DFT results

Calculations on Al2In4As3Sb3 (Amm2, orthorhombic) (P = 3 GPa) with r²SCAN yield a mean atomic volume of 23.5 Å³/atom.
With PET-MAD-S 1.6 (machine-learned potential), we obtain for rock-salt strontium sulfide (uniaxial strain ∥ [001]: +1%) a lowest optical-branch frequency at the BZ center (negative for an imaginary mode) of 174.2 cm-1.
With r²SCAN, we obtain for ZnHgSTe (R3m, rhombohedral) a mean atomic volume of 27.1 Å³/atom.
Calculations on Ga2Au2SSe3 (P3m1, trigonal) with PBE+D3(BJ) yield a mean atomic volume of 24.1 Å³/atom.
Calculations on MnLaTeO6 (Cc, monoclinic) with r²SCAN yield a largest local magnetic moment (spin contribution) of 3.740 Bohr magnetons.
With r²SCAN, we obtain for CoFeB2 (P21/m, monoclinic) (ε_biax = +2.4% in the (010) plane) (remark: doubtful: the average over energy may be far from the value at the Fermi level itself, and can even change the other way) a near-Fermi-level density of states (DOS, window half-width ≈ 0.2 eV) of 0.363 states/eV per atom.
Calculations on PdPtNi2 (P4/mmm, tetragonal) with EAM (force field) yield a B_0 of 184 GPa.
Calculations on ScInN2 (P3m1, trigonal) (uniaxial strain ∥ [1-100]: +2%) with rev-vdW-DF2 yield a calculated VBM–CBM gap of 1.25 eV.
Calculations on matlockite (PbFCl) (P4/nmm, tetragonal) with MACE-MPA-0 (machine-learned potential) yield a mean atomic volume of 21.3 Å³/atom. Experimentally, PbFCl (P4/nmm) has a volume of 20.40 Å³/atom (diffraction).
Calculations on SrMnO3 (C2221) (+1.5% biaxial strain in the (001) plane) with PBE (remark: not the ground state) yield a largest local magnetic moment (spin contribution) of 2.772 Bohr magnetons. As measured, unstrained SrMnO3 (4-layer polytype, C2221) has an ordered moment of 2.27 μB (for Mn, neutron powder diffraction).
With r²SCAN, we obtain for VTiO4 (I-4m2, tetragonal) (F222 before optimization) (remark: doubtful: it includes the strain energy of another functional's geometry) a relative energy E_rel (reference: I-4m2 structure) of 0.01 meV atom⁻¹.
With PBEsol, we obtain for GaAlSb2 (P3m1) a calculated minimum direct energy gap of 0.275 eV.
With PBEsol, we obtain for FeMgO2 (R-3m, rhombohedral) (ε_biax = -1.6% in the (0001) plane) an a-axis length of 2.908 Å, a lattice parameter c of 15.21 Å, a theoretical density of 5.019 g/cm³, an average nearest-neighbor distance ⟨d_NN⟩ of 2.083 Å, a shortest Mg–neighbor distance in the first coordination shell of 2.062 Å and a longest center-to-vertex distance in the Mg coordination polyhedron of 2.062 Å.
With PBEsol, we obtain for CdCO (I212121, orthorhombic) (ε_biax = +3% in the (001) plane) a perpendicular strain ε_⊥ along the (001) normal of -2.474 %.
With PBE, we obtain for greenockite (cadmium sulfide) a Hill-averaged shear modulus G_H of 17.20 GPa, a VRH-averaged elastic modulus E of 46.63 GPa, a C11 of 78.49 GPa, a C12 of 45.18 GPa and a C13 of 37.83 GPa. Measurements on it find a shear modulus of 15 GPa, a Young's modulus of 41 GPa (polycrystal, 298 K), a C11 of 90.7 GPa, a C12 of 52.08 GPa (wurtzite, single crystal, 300 K, adiabatic) and a C13 of 46.2 GPa (single crystal, 298 K).
With PBEsol, we obtain for Al2GaP3 (I-4m2, tetragonal) (under biaxial strain of +2% in the (100) plane, other dimensions fixed) a lowest optical-branch frequency at the BZ center (negative for an imaginary mode) of 106.7 cm-1, an orientationally averaged electronic relative permittivity ε_r,∞ of 9.204 and a long-wavelength refractive index n_∞ averaged over polarisation directions of 3.034.
Calculations on a sheet of Sc2SeTe2 with PBE yield an a-axis length of 4.014 Å, an average nearest-neighbor distance ⟨d_NN⟩ of 2.842 Å and a thickness t measured between outermost atomic centres of 6.679 Å.
With PBE+D3(BJ), we obtain for W2MoNbS4Se4 (P-6m2, hexagonal) a mean atomic volume of 18.8 Å³/atom.
With PBE, we obtain for AlNbTi2C2 (P3m1, trigonal) (P = 12 GPa) an a-axis length of 3.048 Å, a lattice parameter c of 18.28 Å, a theoretical density of 5.413 g/cm³, an average nearest-neighbor distance ⟨d_NN⟩ of 2.211 Å, a shortest Al–neighbor distance in the first coordination shell of 2.775 Å and a longest center-to-vertex distance in the Al coordination polyhedron of 3.048 Å.
Calculations on NiSe (nickel selenide) (Fm-3m, cubic) with PBEsol yield an a-axis length of 4.902 Å, a theoretical density of 7.761 g/cm³, an average nearest-neighbor distance ⟨d_NN⟩ of 2.451 Å, a shortest Se–neighbor distance in the first coordination shell of 2.451 Å and a longest center-to-vertex distance in the Se coordination polyhedron of 2.451 Å. Experiment gives NiSe (γ, millerite type, R3m) a density of 7.114 g/cm³ (powder, X-ray).
Calculations on Tl3PBr6 (Fm-3m, cubic) (P = 1 GPa) with SevenNet-0 (machine-learned potential) yield a mean atomic volume of 34.1 Å³/atom.
With SevenNet-0 (machine-learned potential), we obtain for ZrTaCN (R3m, rhombohedral) a mean atomic volume of 11.8 Å³/atom.
With PBEsol, we obtain for SnGeS2 (R-3m) a heat of formation of -0.35 eV atom⁻¹.
Calculations on In2AlN3 (P3m1) (+2% biaxial strain in the (0001) plane, other dimensions held) with PBE (remark: doubtful: the gap is so narrow that the bands may be inverted) yield an electron band mass of 0.06 m₀.